First-principles data

At the r²SCAN+rVV10 level, BaIn2Se4 (barium indium selenide) [P4/nbm, tetragonal] shows a net spin moment of 0.0 μB/atom.
According to r²SCAN+U, MgVO2 [I41/amd] has an atomic volume of 10 Å³/atom.
According to DFT (r2SCAN), beta-tungsten monoboride has an atomic volume of 10 Å³/atom. In the lab, WB (I41/amd) shows a volume of 10.27 Å³/atom (diffraction).
According to r²SCAN+rVV10, CePtCuGe2 (cerium platinum copper germanide) [P4/nmm, tetragonal] (remark: the magnetic order is undecided) has a highest magnetic moment on any atom of 0.88 μB, a volume magnetization μ_0M of 0.00 T and an absolute spin polarisation at the Fermi level of 0.00 %.
According to DFT (r2SCAN), nitratine (sodium nitrate) [R-3c, rhombohedral] has an atomic volume of 12 Å³/atom. Experimentally, it has a volume of 12.50 Å³/atom (diffraction).
According to r²SCAN+U, YbCrO3 [Pnma] has a net spin moment of 0.0 μB/atom.
According to DFT (r2SCAN), the (001) surface of K2LiNbO4 [P21/c] (remark: on (001), next to Nb and O) has a final-state energy for H2 dissociation onto adjacent sites (r2SCAN) of 1.01 eV.
At the DFT (r2SCAN) level, ScTiN2 [C2/m] (no spin) shows a crystallographic density D_x of 4.87 g/cm^3, a cohesive energy per atom of 6.62 eV/atom and a D(E_F) of 0.269 per eV per atom.
At the RPBE level, the (111) surface plane of Tm-Ir compound TmIr2 [Fd-3m, cubic] shows an energy of adsorption of CO (GGA-RPBE) of -2.80 eV.
According to G0W0 with spin-orbit coupling, ordered Sc2Se0.5S2.5 [C2/m, monoclinic] has a calculated bandgap of 1.5 eV.
According to r²SCAN+rVV10, Ag2InTe3 (silver indium telluride) [Cc, monoclinic] has a modulus of rigidity (G) of 8 GPa and an elastic modulus of 23 GPa.
At the r²SCANh level, CdSn2As2 (cadmium tin arsenide) [R-3m, rhombohedral] shows a net spin moment of 0.0 μB/atom.
At the DFT (r2SCAN) level, the (105) surface plane of Ca-Sc-Au compound CaSc4Au5 [P4/mmm, tetragonal] shows a work function of 3.5 eV.
According to TASK, ScAlCO [R-3m] has a calculated direct–fundamental bandgap difference (TASK) of 0.78 eV.
According to DFT (r2SCAN), Y3PdSi3 (yttrium palladium silicide) [C2/m, monoclinic] has an incompressibility of 101 GPa.
At the r²SCAN+rVV10 level, the (001) surface plane of RuAuSb6 (ruthenium gold antimonide) [C2/m, monoclinic] shows a surface energy of 0.8 J/m^2.
At the r²SCAN+rVV10 level, LiInSnO4 (lithium indium tin oxide) [P4122, tetragonal] shows a modulus of rigidity (G) of 44 GPa and an elastic modulus of 118 GPa.
At the r²SCAN+rVV10 level, PbHfS3 (lead hafnium sulfide) [Pnma, orthorhombic] shows an atomic volume of 23 Å³/atom. Experiment gives it a volume of 23.40 Å³/atom (diffraction).
According to hybrid DFT (HSE06), AuAl7W12O48 (gold aluminum tungsten oxide) [P1, triclinic] has a calculated bandgap of 2.1 eV.
According to hybrid DFT (HSE06), NaMgSb (sodium magnesium antimonide) [P4/nmm, tetragonal] has a calculated min. direct gap of 1.72 eV and a calculated E_g^SOC of 1.37 eV.
According to a search for surface states (r²SCAN), rock-salt barium oxide has a calculated energy depth to which empty surface states extend into the bandgap of 0.00 eV, a calculated energy by which filled surface states extend into the bandgap of 0.00 eV and a calculated total in-gap energy width of surface states of 0.00 eV.
At the DFT (r2SCAN) level, LiCa7Sn4Se16 [C2/m] shows a net spin moment of 0.0 μB/atom.
According to DFT (r2SCAN), Ti3NbO8 (titanium niobium oxide) [P2/m, monoclinic] has an atomic volume of 11 Å³/atom.
At the G0W0@r²SCAN (with r²SCAN's spin-orbit coupling added) level, BiAlS3 (bismuth aluminum sulfide) [Ama2, orthorhombic] shows a minimum vertical band gap from one-shot GW with spin-orbit coupling of 2.77 eV and a calculated offset of the smallest direct gap above the band gap in G0W0 with SOC of 0.32 eV.